Calculated properties

As measured, HfSiO4 (amorphous) has a band gap of 6.0 eV. At the DFT (PBE) level, scheelite-type hafnium(IV) silicate (#88) shows a computed electronic band gap of 4.92 eV.

Measurements on ZnO (P63mc) find a bulk modulus of 144 GPa. According to r2SCAN+rVV10, zinc-blende ZnO has a compression modulus of 154 GPa.

According to DFT (PBE), ScBi2FeO6 (#146) has an E_form of -1.68 eV per atom.

According to PET-OMat-S (machine-learned potential), 4H-metallic silver (#194) has a C44 of 23.38 GPa.

In experiments on unstrained FeP (Pnma), the ordered moment is 0.4 μB (for Fe, roughly, by neutron diffraction). At the vdW-DF-C09 level, MnP-type iron(III) phosphide (#62) ((010) biaxial strain, ε∥ = +3%, ε⊥ = 0) shows a highest spin moment of any atom of 0.662 Bohr magnetons.

Experiment gives CsPbI3 (Pnma) at ambient pressure a volume of 47.46 Å³/atom (295 K, diffraction). At the DFT-LDA level, alpha-CsPbI3 (Pm-3m) (at 2 GPa) shows an atomic volume of 43.0 Å³ per atom.

According to DFT (PBEsol), NaLiV2Se4 (#10) (uniaxial strain ∥ [001]: +0.75%) has a density of electronic states g(E) within roughly 0.2 eV on either side of the Fermi level of 0.996 states/eV per atom, a DOS spin polarization near EF of 99.45 %, a highest spin moment of any atom of 1.854 Bohr magnetons, a strain energy per atom of 0.190 meV/atom and a σ_uniaxial (tensile > 0) of 0.500 GPa.

At the mBJ level, Li2TaNbO6 (#146) (+0.8% (0001) biaxial strain) shows a computed electronic band gap of 4.41 eV.

At the PBE+U level, H4MgO2BrCl (#8) (at the lattice parameters of H4MnO2BrCl) shows a me* of 0.40 m₀.

According to GFN1-xTB (tight binding), Ge2Si2C (#160) has an atomic volume of 18.4 Å³ per atom.

According to DFT (r2SCAN), HfRuN2 (#164) has an electronic DOS g(EF) of 0.529 states/eV per atom and an average vF of 2.000 10⁵ m/s.

According to optB88-vdW, BiTaSe4 (#8) has an atomic volume of 27.4 Å³ per atom.

In the lab, GaTe0.5Se0.5 (alloy, monoclinic, C2/m) shows a band gap of 1.8 eV (nanostructure, photoluminescence). At the HSE06@PBE level, ordered GaTe0.5Se0.5 (#156) (-1.2% (0001) biaxial strain) shows a computed direct gap Eg,dir of 0.962 eV.

As measured, unstrained AgF (NaCl structure, Fm-3m) has a zone-centre TO phonon of 5.1 THz. At the PET-OMat-S (machine-learned potential) level, CsCl-type argentous fluoride ((001) biaxial strain, ε∥ = +2%, ε⊥ = 0) (remark: without LO-TO splitting) shows an ω_max(Γ) of 97 cm-1.

At the DFT (PBEsol) level, Ga3P2As (#156) ([11-20]–[0001] shear strain: +1.5%) shows a computed direct gap Eg,dir of 1.171 eV.

At the DFT (PBE) level, ScCu2 (I4/mmm) shows a unit cell dimension a of 3.314 angstrom, a unit-cell parameter c of 8.371 angstrom, a density of 6.215 g/cm³, an average distance from each atom to its closest neighbor of 2.697 angstrom, a shortest Sc–X distance (X in the first shell) of 2.739 angstrom and a maximum distance from Sc to its first-shell neighbors of 2.754 angstrom.

At the DFT (PBEsol) level, B20 CoSi (P213) (+2.4% biaxial strain in the (001) plane) shows an atomic volume of 10.9 Å³ per atom.

At the PET-OMat-S+D3(BJ) (machine-learned potential) level, InGa3Te2Se2 (#156) shows a Voigt–Reuss–Hill shear modulus of 16.02 GPa, a modulus of elasticity (Hill average) of 39.69 GPa, a C11 of 71.04 GPa, a C12 of 22.39 GPa, a C13 of 11.78 GPa and a C33 of 25.66 GPa.

At the DFT-LDA level, zinc silicon nitride (#187) shows an atomic volume of 11.2 Å³ per atom.

In experiments on Mg2Ge (Fm-3m), the bulk modulus is 54.6 GPa (Voigt average from measured stiffnesses). According to SevenNet-0 (machine-learned potential), antifluorite dimagnesium germanide has a compression modulus of 48 GPa.

At the DFT (r2SCAN) level, CrRuCuGa (#99) (at 12 GPa) shows a magnetic moment per atom of 0.00 Bohr magnetons per atom.

At the DFT (r2SCAN) level, B2PN (#115) (-2.4% (001) biaxial strain) shows an atomic volume of 8.4 Å³ per atom.

According to PET-MAD-S 1.6+D3(BJ) (machine-learned potential), Zr2HfTiO8 (Immm) (+0.8% biaxial strain in the (001) plane) has an atomic volume of 12.2 Å³ per atom.

According to DFT (r2SCAN), ZrMoCS (#187) (P-6m2 ordered phase, 100% dissimilar pairs) has a density of electronic states g(E) within roughly 0.4 eV on either side of the Fermi level of 0.468 states/eV per atom.